Calculated properties

With DFT-PBE, we obtain for a (110)-oriented tetragonal ordered PbS$_{0.5}$Se$_{0.5}$ surface [P4/mmm, tetragonal] (9.0 Å film) (remark: doubtful: it includes the strain energy of another functional's geometry) a surface energy of 0.20 J/m2.
Calculations on a (010)-oriented monoclinic In$_3$Al$_2$GaP$_3$As$_3$ surface [Cm, monoclinic] (12.3 Å film) with PET-OMAD-S (machine-learned potential) yield a surface energy of 0.73 J/m2.
Calculations on a (010)-oriented orthorhombic PdNiSi$_2$ surface [Pmn2$_1$, orthorhombic] (5.4 Å film) with DFT-r2SCAN yield a density of states within about 0.2 eV of the Fermi level of 0.632 states/eV per atom.
Calculations on the (11-20) surface of anti-CdI2-type Ti2O [P-3m1] (6.0 Å film) with DFT-PBE yield a surface energy of 2.14 J/m2.
With MACE-MPA-0 (machine-learned potential), we obtain for trigonal MgZn$_5$O$_6$ [P31m, trigonal] (remark: without LO-TO splitting) a top optical phonon of 506 cm-1.
Calculations on cubic FeW [Pm$\bar{3}$m, cubic] with MACE-MPA-0 (machine-learned potential) yield an energy of mixing from W and Fe in the Im-3m structure of 196.8 meV/atom.
Calculations on a (001)-oriented face-centered cubic technetium surface (11.6 Å film) with PBE+rVV10L yield a density of states within about 0.2 eV of the Fermi level of 1.219 states/eV per atom.
With SevenNet-l3i5 (machine-learned potential), we obtain for cubic zirconium dioxide a volume of 11.4 Å³/atom. As measured, it has a volume of 11.34 Å³/atom (diffraction).
With PET-OMAD-S (machine-learned potential), we obtain for a neutral vacant copper site ($\mathrm{Va_{Cu}}$) in theta-Al$_2$Cu (24-atom cell, Al-rich) a defect formation energy of 0.53 eV.
With DFT-PBE, we obtain for a (11$\bar{2}$0)-oriented film of AlBN$_2$ (about 8 Å thick ({110} on the underlying cubic axes)) an electron affinity of 2.56 eV.
Calculations on a (100)-oriented epsilon-Au$_3$In surface (7.1 Å film) with DFT-PBEsol yield a density of states within about 0.2 eV of the Fermi level of 0.476 states/eV per atom.
With HSE06@PBE, we obtain for a molybdenum-on-tungsten substitution ($\mathrm{Mo_{W}}$) (next to 6 Se) in trigonal ordered WSe$_{1.5}$Te$_{0.5}$ [P3m1, trigonal] (1 in 8) a calculated widest gap near the Fermi level of 1.284 eV and a calculated gap between filled and empty levels of 1.284 eV.
With DFT-PBE, we obtain for a (110)-oriented tetragonal Co$_2$GaSn surface [P4/mmm, tetragonal] (4.3 Å film) a net moment of 0.52 μB/atom.
Calculations on a (11$\bar{2}$0)-oriented trigonal Cd$_2$PI surface [P3m1, trigonal] (4.3 Å film) with DFT-PBE yield a calculated band gap of 2.29 eV.
Calculations on Na4SnS4 [P-421c] with DFT-r2SCAN yield a calculated smallest direct gap of 2.666 eV.
Calculations on a (110)-oriented monoclinic SnGeSi surface [C2/m, monoclinic] (7.9 Å film, hydrogen-capped) with PW91 yield a calculated band gap of 1.67 eV.
Calculations on a mercury-on-indium substitution ($\mathrm{Hg_{In}}$) (site 2 of 3) in orthorhombic Th$_3$In$_5$ [Cmcm, orthorhombic] (1 in 20) with DFT-PBEsol yield a substitution energy of 0.02 eV.
Calculations on a (11$\bar{2}$0)-oriented rhombohedral ordered Cd$_{0.4}$Hg$_{0.2}$Zn$_{0.4}$S surface [R3m, rhombohedral] (4.0 Å film) with DFT-PBEsol yield an ionization energy of 5.93 eV.
With PET-OMat-S (machine-learned potential), we obtain for a neutral vacant cobalt site ($\mathrm{Va_{Co}}$) in cubic TaMoCo$_4$ [F$\bar{4}$3m, cubic] (24-atom cell, from the pure elements) a defect formation energy of 1.62 eV.
Calculations on tetragonal HfCo$_2$Si [P4/mmm, tetragonal] with PET-OMat-S (machine-learned potential) yield a lowest optical phonon at the zone centre (negative if imaginary) of 120.4 cm⁻¹.
Calculations on a (11$\bar{2}$0)-oriented hexagonal FeNi surface [P$\bar{6}$m2, hexagonal] (7.6 Å film) with EAM (force field) yield a surface energy of 1.88 J/m2.
Calculations on a nanosheet of ordered BiSbSe$_{0.5}$S$_{0.5}$Te$_2$ with GLLB-SC yield a calculated band gap of 1.58 eV.
Calculations on a (100)-oriented tetragonal Ga$_3$AsSb$_2$ surface [I$\bar{4}$m2, tetragonal] (8.5 Å film) with PET-OMat-S+D3(BJ) (machine-learned potential) yield a surface energy of 0.68 J/m2.
Calculations on a neutral Al vacancy (next to 3 Al, 1 Ga and 8 Ti) in Ti4GaAl3 [Cmmm] (32-atom cell, from the pure elements) with PET-OMat-S (machine-learned potential) yield a defect formation energy of 2.48 eV.
With DFT-PBE, we obtain for tetragonal WO3 [P4/ncc] a calculated band gap of 0.78 eV. Experimentally, WO3 (P21/c) has a band gap of 2.6 eV.
With DFT-PBEsol, we obtain for cubic Cr (chromium) [Im$\bar{3}$m, cubic] a volume of 11.1 Å³/atom. When it is measured, the volume is 11.99 Å³/atom (diffraction).
With r²SCAN+D3(BJ), we obtain for a nanosheet of tellurobismuthite (bismuth telluride) (2 layers) an ionization energy of 5.26 eV. In the lab, Bi2Te3 (R-3m) shows an ionisation energy of 5.3 eV (photoemission threshold).
With DFT-r2SCAN, we obtain for the (10-10) surface of MnBi [P63/mmc] (7.3 Å film) (remark: doubtful: it includes the strain energy of another functional's geometry) a surface energy of 0.60 J/m2.
Calculations on rhombohedral ordered Cs$_{0.75}$Rb$_{0.25}$Br$_{0.5}$I$_{0.5}$ [R$\bar{3}$m, rhombohedral] with PET-MAD-S 1.6 (machine-learned potential) (remark: without LO-TO splitting) yield a top optical phonon of 96 cm-1.
Calculations on a (11$\bar{2}$0)-oriented trigonal ordered ZnSe$_{0.5}$Te$_{0.5}$ surface [P3m1, trigonal] (4.2 Å film) with DFT-r2SCAN yield a calculated smallest direct gap of 3.203 eV. Experiment gives bulk ZnSe0.5Te0.5 (alloy, F-43m) a band gap of 2.3 eV.
With PET-MAD-S 1.6 (machine-learned potential), we obtain for monoclinic ordered Sn$_{0.75}$Si$_{1.25}$C [Pm, monoclinic] a highest zone-centre vibration of the computed cell of 1171 cm⁻¹.
Calculations on trigonal TaNbN [P3m1, trigonal] with DFT (LDA) yield a density of states within about 0.4 eV of the Fermi level of 0.421 states/eV per atom.